Calculated properties

- Ti₃Te₅ in P1̄, v_Ti⁰ defect (site 3 of 4), 32-atom cell: DFT-PBEsol density of states N(E) averaged over approximately E_F ± 0.4 eV 0.643 states/eV per atom
- Ag₂FeGeSe₄ in Pm, Sb_Ge defect, 1 in 4: DFT-HSE06 calculated widest band gap in the vicinity of the Fermi level 0.367 eV, calculated electronic gap between occupied and empty levels 0.367 eV, net magnetic moment of the simulation cell (spin only) 1 μB, largest local spin magnetic moment μ_spin 3.594 μB
- In₆PAs₂Sb₃ in P3m1, Ge_As defect (site 2 of 2), 1 in 6: r²SCAN+SOC (remark: doubtful: it includes the strain energy of another functional's geometry) energy of substitution 1.16 eV
- IrPt₈(001) slab in I4/mmm, 7.8 Å film: DFT (LDA) (remark: doubtful: it includes the strain energy of another functional's geometry) surface formation energy 2.77 J/m²
- monoclinic Ba₂BiTaO₆, Ru_Bi defect, 1 in 4: r²SCAN+D3(BJ) (remark: doubtful) calculated widest band gap in the vicinity of the Fermi level 0.462 eV; vs experimental value: Ba2BiTaO6 (R-3): band gap 3.2 eV (film, 40 nm, optical absorption)
- Tl3AsSe3 in R3m, (11-20) surface, 14.7 Å film: DFT-PBEsol valence band maximum below the vacuum level 4.62 eV
- Sc₃RhNi₂Sn₃(101̄0) slab in P6̄2m, 6.3 Å film: r²SCAN+rVV10 density of states N(E) averaged over approximately E_F ± 0.2 eV 0.667 states/eV per atom
- PbFCl-type CeOCl(100) slab in P4/nmm, 4.0 Å film: PBEsol+U magnetization M 0.33 Bohr magnetons per atom
- Co₄B₃ in C2/c: DFT-HSE06 (remark: doubtful: the cells may be in different spin or electronic states, so their differences needn't come from the stated change) density of states N(E) averaged over approximately E_F ± 0.4 eV 0.236 states/eV per atom, spin polarization near E_F -1.72 %, largest local spin magnetic moment μ_spin 1.481 μB
- Ca₂ZrO₄ in Pbam: DFT-HSE06 V/N 13.2 Å^3/atom
- TiWPt₂Si₄ in P4/mmm, v_W⁰ defect, 32-atom cell, from the pure elements: DFT-r2SCAN formation energy E_f 0.90 eV
- MnAl₆Si₂ in P6̄2m: BEEF-vdW (remark: doubtful: it includes the strain energy of another functional's geometry) enthalpy of formation -0.04 eV/atom
- kotulskite (PdTe) in P63/mmc, (10-10) surface, 7.2 Å film: HSE03 (remark: doubtful: it includes the strain energy of another functional's geometry) surface formation energy 0.35 J/m²
- Fr₂GeAs₂ in Ibam: DFT-HSE06 lattice constant a 7.859 Å, b-axis lattice constant 14.95 Å, c lattice constant 6.675 Å, D_calc 5.661 g/cc, average nearest-neighbour interatomic distance 2.959 Å, shortest nearest-neighbor distance 2.472 Å
- IrIn₂ in I4/mcm: PET-OMat-S (machine-learned potential) wavenumber of the lowest-lying optical phonon at the Brillouin zone centre (negative if imaginary) 66.64 cm⁻¹
- Ca₂MgCu₂ in P3̄m1, Hᵢ⁰ defect, 30-atom cell: DFT-PBEsol density of states N(E) averaged over approximately E_F ± 0.4 eV 0.643 states/eV per atom